PET-MAD-S 1.6 (machine-learned potential) predicts that cubic SrF2 (space group Fm-3m) has a V/N of 16.2 Å^3/atom. In experiments on it, the volume is 16.26 Å³/atom (diffraction). PBEsol predicts that a (010)-oriented surface of NiCu5 intermetallic (space group Cmmm) (10.6 Å film) has a mean nearest-neighbor separation of 2.470 Å, a slab thickness d between the centres of the outermost atoms of 8.751 Å and a shortest nearest-neighbor distance of 2.450 Å.